Calculations on ScInN2 (space group P-4m2) with DFT (PBEsol) yield a Debye temperature from elastic wave velocities of 394.5 K.
With HSEsol, we obtain for Sr4GeSe5 (space group I4) (remark: without LO-TO splitting) a highest optical phonon frequency at Γ of 191 1/cm.
Experiment gives unstrained ZnO (P63mc) a volume of 11.90 Å³/atom (298 K, diffraction). With HSE06 hybrid DFT, we obtain for zinc-blende ZnO (under uniaxial strain of -1.6% in the [110] direction) a volume per atom of 11.9 Å³ per atom.
With PBEsol+DMFT, we obtain for CrGa2O4 (space group P-3m1) a calculated VBM–CBM gap of 0.00 eV.
Calculations on Cu3Mn (space group R-3m) with DFT (PBEsol) (remark: not the ground state) yield an E_f of 0.21 eV/atom.
When unstrained Ta2Si (I4/mcm) is measured, the density is 13.54 g/cm³ (X-ray). When unstrained Ta2Si (tetragonal, I4/mcm) is measured, a = 6.157 Å. Calculations on Ta2Si (ditantalum silicide) (space group I4/mcm) ((001) plane strained biaxially by +1.5%) with r2SCAN meta-GGA yield a unit cell dimension a of 6.264 Å, a unit cell dimension c of 4.990 Å, a volumetric mass density of 13.23 g/cm³, an average nearest-neighbour interatomic distance of 2.601 Å, a shortest bond length from Ta to its first coordination sphere of 2.654 Å and a distance from Ta to its farthest first-shell neighbor of 3.313 Å.
With DFT (PBEsol), we obtain for SrZrPd2 (space group P4/mmm) ((001) plane strained biaxially by -0.5%) a calculated VBM–CBM gap of 0.00 eV.
Calculations on CaCu2Se2 (space group P-3m1) with DFT-LDA yield a second-order elastic constant C44 of -9.77 GPa.
With HSE06 hybrid DFT, we obtain for La4Se3S3 (space group Pmc21) a unit cell dimension a of 4.209 Å, a unit-cell edge length b of 16.36 Å, a unit cell dimension c of 7.735 Å, a volumetric mass density of 5.541 g/cm³ and an average nearest-neighbour interatomic distance of 2.941 Å.
Calculations on SnHgS2 (space group R3m) with DFT-LDA yield a me* of 0.25 m0.
Calculations on AgTaCl6 (space group R-3) with r2SCAN meta-GGA yield a lowest zone-center optical phonon frequency (negative if imaginary) of 47.62 1/cm.
With Stillinger-Weber (force field), we obtain for Cd2Hg3S3Se2 (space group Imm2) ((001) plane strained biaxially by +2.4%) a volume per atom of 26.7 Å³ per atom.